| Compound | Space group | System | Functional | Remark | Result | measured |
|---|---|---|---|---|---|---|
| cubic ZnTe | - | - | DFT-PBEsol | - | lattice constant a 6.068 Å; density 5.736 g/cm³; mean distance to the nearest neighbour 2.628 Å; mean distance from Zn to its 4 nearest neighbours 2.628 Å | a = 6.102 Å (sphalerite, 298 K), density = 5.641 g/cm³ (sphalerite type, 298 K, X-ray diffraction) |
| bcc W | - | +2% biaxial strain in the (111) plane | DFT-PBE | - | density of states within about 0.2 eV of the Fermi level 0.452 states/eV per atom; mean Fermi velocity 7.952 10⁵ m/s; Drude plasma energy (mean over directions) 7.543 eV; Drude plasma energy (in the basal plane) 7.482 eV; Drude plasma energy (along c) 7.664 eV; resistivity times mean free path, ρλ (mean over directions) 8.407 10⁻¹⁶ Ω m² | W (Im-3m): product of resistivity and mean free path = 10.1 10⁻¹⁶ Ω m² (film, by Fuchs' model, Fuchs-Sondheimer fit of resistivity against thickness); unstrained W (Im-3m): plasma energy = 6.4 eV, plasma energy = 6.2 eV (295 K, Drude fit) |
| L12 Ir3Zr | - | +3% biaxial strain in the (001) plane | DFT (LDA) | - | volume 16 Å³/atom | unstrained Ir3Zr (Pm-3m): volume = 15.33 Å³/atom (diffraction) |
| NbMo | Pm-3m | - | PBEsol+SOC | doubtful | mean Fermi velocity 8.612 10⁵ m/s | - |
| GaYN2 | P3m1, trigonal | - | SevenNet-l3i5 (machine-learned potential) | - | lowest optical phonon at the zone centre (negative if imaginary) 113.1 cm⁻¹ | - |
| ScSe | P63/mmc, hexagonal | - | PET-OMAD-S (machine-learned potential) | - | volume 20 Å³/atom | ScSe (Fm-3m): volume = 20.09 Å³/atom (diffraction) |
| V3Ta | Fm-3m, cubic | - | PET-OMAD-S (machine-learned potential) | - | shear modulus (Hill average) 10.59 GPa; Young's modulus (Hill average) 31.10 GPa; highest zone-centre vibration of the computed cell 257.0 cm⁻¹; energy of mixing from V and Ta in the Im-3m structure 40.10 meV/atom; Poisson's ratio (Hill average) 0.469 | - |
| PdW2B2 | Immm, orthorhombic | on the lattice of W2CoB2 | DFT (LDA) | - | density of states within about 0.2 eV of the Fermi level 0.304 states/eV per atom | - |